Calculated properties

At the PBEsol level, a (100)-oriented surface of HfSnS4 [P21, monoclinic] (6.2 Å film) shows a theoretical energy band gap of 1.50 eV.
At the PBEsol level, Sc2InAl3N6 [P31m] shows a lattice constant a of 5.689 Å, a c of 5.346 Å, a mass per unit volume of 4.097 g/cc, a nearest-neighbor distance averaged over all atoms of 1.946 Å and a separation of the closest pair of atoms of 1.883 Å.
According to r²SCAN, PtPdNi2Ge4 [Pm] has a density of states N(E) averaged over approximately EF ± 0.4 eV of 0.333 states/eV per atom.
According to MEAM (force field), bcc elemental iron has a cell volume per atom of 11.7 Å³/atom. As measured, it has a volume of 11.78 Å³/atom (298 K, diffraction).